Computed values

ordered Ga<sub>0.5</sub>Al<sub>0.5</sub>Bi [#115] (+4.5% shear strain between [100] and [001]) was studied in r2SCAN, where its strain energy per atom equals 6.349 meV atom⁻¹ and its tangential stress equals 1.421 GPa. Within PBE, HfSiO4 [C2221] is found to have an E<sub>form</sub> of -3.05 eV/atom. Experiment gives HfSiO4 (I41/amd) a formation enthalpy of -3.542 eV/atom (powder, 298 K, drop solution calorimetry). CrN [#139] (-1% biaxial strain in the (001) plane) was studied in PBEsol, where its average volume per atom equals 8.3 Å³ per atom. In the lab, unstrained CrN (Fm-3m) shows a volume of 8.92 Å³/atom (diffraction). Within PBE, GeSi3O8 [P2/m] is found to have a shortest Si nearest-neighbour distance of 1.782 Å and a d<sub>max</sub> from Si to its first coordination shell of 1.834 Å. NaCl-type VH was studied in PBE, where its electronic DOS g(E<sub>F</sub>) equals 0.806 states/eV per atom and its mean magnitude of the group velocity on the Fermi surface equals 3.008 10⁵ m/s. Within HSE06@PBE, HgZrCO [P3m1] is found to have a calculated electronic band gap of 0.95 eV. Ni was studied in LDA (VWN), where its density of states N(E) averaged over approximately E<sub>F</sub> ± 0.2 eV equals 1.775 states/eV per atom, its mean magnitude of the group velocity on the Fermi surface equals 2.702 10⁵ m/s, its spin polarisation near the Fermi level equals -79.51 % and its maximum site-projected spin moment equals 0.636 μ_B. Experiment gives it an ordered moment of 0.62 μB (for Ni, neutron scattering). HfRuMoN<sub>3</sub> [#107] (at 4 GPa) was studied in PW91, where its density of states N(E) averaged over approximately E<sub>F</sub> ± 0.2 eV equals 0.787 states/eV per atom. Within PBEsol, Ag [#191] is found to have a density of 10.54 g cm⁻³, an average nearest-neighbor distance of 2.697 Å, a cell parameter a of 4.625 Å, a c-axis lattice parameter of 2.752 Å and an average distance from the Ag site to its first coordination shell of 2.906 Å. Measurements on Ag (Fm-3m) find a density of 10.5 g/cm³ (pure). Within PBE, MnO<sub>2</sub> [#102] (+1% uniaxial strain along [110]) (remark: doubtful) is found to have a directionally averaged hole effective mass (harmonic mean) of 2.131 m₀. Within TPSS, La<sub>2</sub>LuAlO<sub>6</sub> [#12] (-1.6% uniaxial strain along [001]) is found to have a m<sub>e</sub>* of 0.93 m₀. MoSeTe [P63mc] was studied in MACE-MPA-0+D3(BJ) (machine-learned potential), where its second-order elastic constant C<sub>44</sub> equals 13.03 GPa and its Hill-averaged Poisson ratio equals 0.271. Within PET-OMat-S (machine-learned potential), δ-MoN [#186] (+1.5% biaxial strain in the (0001) plane) is found to have a strain energy per atom of 7.123 meV atom⁻¹ and a mean in-plane normal stress in the tension-positive convention of 7.388 GPa. Within SevenNet-l3i5 (machine-learned potential), Co<sub>3</sub>Pt<sub>2</sub>Pd [#123] (+1.6% uniaxial strain along [110], other dimensions held) is found to have a uniaxial tensile stress (negative in compression) of 3.718 GPa. Pd<sub>3</sub>Ni<sub>3</sub>GeSi<sub>2</sub> [#174] was studied in PBEsol, where its density of states N(E) averaged over approximately E<sub>F</sub> ± 0.2 eV equals 0.248 states/eV per atom. MnFePd3Co3 [P2/m] (+4.5% biaxial strain in the (010) plane, other dimensions held) was studied in PBEsol (remark: doubtful), where its strain energy per atom equals 56.37 meV atom⁻¹.